Computed values

Compound	Space group	Case	experimental value	Method	Remark	Result
TaS3	P21/m, #11	at a temperature of 300 K	-	r2SCAN+rVV10	-	a-axis lattice thermal conductivity of a single 100 nm grain 1.3 W m⁻¹ K⁻¹; lattice thermal conductivity κL of an individual 100 nm crystallite along the b axis 6.6 W m⁻¹ K⁻¹; lattice contribution to the thermal conductivity along c within one grain of size 100 nm 1.3 W m⁻¹ K⁻¹
Sb2OTe2	C2/m	-	-	HSE06 with spin–orbit coupling	-	undoped electrical conductivity over relaxation time along the best-conducting direction at 300 K 0.013 ×10¹⁸ per Ω m s; undoped electrical conductivity over relaxation time along the best-conducting direction at 600 K 1.1 ×10¹⁸ per Ω m s; undoped electrical conductivity over relaxation time along the best-conducting direction at 900 K 5.7 ×10¹⁸ per Ω m s; electrical conductivity divided by relaxation time (undoped, second-best conducting axis, 300 K) 0.0044 ×10¹⁸ per Ω m s; electrical conductivity divided by relaxation time (undoped, second-best conducting axis, 600 K) 0.32 ×10¹⁸ per Ω m s; electrical conductivity divided by relaxation time (undoped, second-best conducting axis, 900 K) 1.4 ×10¹⁸ per Ω m s
La2B4O9	P-1, #2	-	-	r2SCAN	without LO-TO splitting	highest phonon wavenumber at q = 0 (without LO–TO splitting) 1347 cm^-1
kotoite-type Mg3(BO3)2	-	-	static permittivity = 7.2 (powder, microwave dielectric measurement)	r2SCAN	-	total (electronic + ionic) dielectric constant 7.1